We ran PBE on Ge3Sn in P-4m2 and found that its average volume per atom is 26.9 Å³ per atom. When BST 50/50 in Cm, #8 (under biaxial strain of +1.6% in the (010) plane) is calculated with PBEsol, the cell length a is 5.683 angstrom, the unit-cell edge length b is 5.542 angstrom, the unit cell dimension c is 8.017 angstrom, the mass density is 5.481 g/cm3, the mean NN distance is 2.047 angstrom and the shortest center-to-vertex distance in the Ba coordination polyhedron is 2.774 angstrom. When GeSi2N4 in P21/m, #11 (under biaxial strain of -3% in the (001) plane) is calculated with PET-OMat-S (machine-learned potential), the average volume per atom is 10.8 Å³ per atom. We ran PBE+U on SnFeAgO4 in Pmc21, #26 and found that its cell length a is 3.139 angstrom, its unit-cell edge length b is 11.28 angstrom and its unit cell dimension c is 9.581 angstrom. We ran PBE on HfPbO2S in Pmm2, #25 (at a pressure of 4 GPa) and found that its theoretical minimum direct band gap is 1.409 eV. When Zr2N2O in I4/mmm, #139 is calculated with PBEsol, the mass density is 4.322 g/cm3, the mean NN distance is 2.027 angstrom, the cell length a is 3.983 angstrom, the unit cell dimension c is 10.97 angstrom and the average distance from the Zr site to its 4 nearest neighbors is 2.095 angstrom. We ran PBEsol on Cs3BrI2 in C2/m, #12 (at a pressure of 6 GPa) and found that its average volume per atom is 34.3 Å³ per atom. We ran optB86b-vdW on a sheet of Bi2Al2As3Cl3 (remark: doubtful) and found that its IP is 5.43 eV. We ran PBEsol on GeSiCSn in P3m1, #156 (+2.4% [0001] uniaxial strain) and found that its cell length a is 3.693 angstrom, its unit cell dimension c is 6.322 angstrom, its mass density is 5.146 g/cm3, its mean NN distance is 2.111 angstrom, its shortest center-to-vertex distance in the Sn coordination polyhedron is 2.259 angstrom and its first-shell Sn bond distance (max.) is 2.259 angstrom. We ran PET-MAD-S 1.6 (machine-learned potential) on Ti2HfN3 in I4/mmm, #139 (under biaxial strain of +0.75% in the (001) plane) and found that its average volume per atom is 10.5 Å³ per atom. When ScAgF4 in R-3m, #166 (using the NaScF4 cell parameters) is calculated with PBE (remark: doubtful), the harmonic mean of the directional hole effective masses is 3.487 m_0. We ran PBE on hcp Au in P63/mmc (+0.8% biaxial strain in the (11-20) plane) and found that its cell length a is 2.927 angstrom, its unit cell dimension c is 4.912 angstrom, its mass density is 18.19 g/cm3, its mean NN distance is 2.871 angstrom, its shortest center-to-vertex distance in the Au coordination polyhedron is 2.871 angstrom and its first-shell Au bond distance (max.) is 2.982 angstrom. Measurements on unstrained Au (P63/mmc) find a = 2.9, c = 4.88 Å (diffraction). Measurements on unstrained Au (fc cubic, Fm-3m) find a density of 19.3 g/cm³ (293 K). We ran PBEsol on IrHfCaSrO6 in I-4, #82 (+2.25% [100] uniaxial strain) and found that its unit cell dimension c is 8.018 angstrom, its mass density is 7.870 g/cm3, its mean NN distance is 2.101 angstrom, its shortest center-to-vertex distance in the O coordination polyhedron is 1.983 angstrom, its first-shell O bond distance (max.) is 2.055 angstrom and its average strain perpendicular to the loading direction is -0.714 %. When Pb3SiO in Pm-3m, #221 is calculated with PBEsol, the formation energy from the elements is -0.11 eV/atom. We ran BLYP on MnCoS in P42/mmc and found that its near-Fermi-level density of states (DOS, window half-width ≈ 0.4 eV) is 0.770 states/eV per atom, its spin polarization near the Fermi level is 15.85 % and its highest spin moment of any atom is 3.345 Bohr magnetons. When CoPtSi in F-43m, #216 is calculated with SevenNet-l3i5 (machine-learned potential), the Hill-averaged shear modulus GH is 36.65 GPa, the VRH Young's modulus is 103.3 GPa, the c11 is 267.0 GPa, the c12 is 152.1 GPa, the c44 is 26.91 GPa and the ν_VRH is 0.410.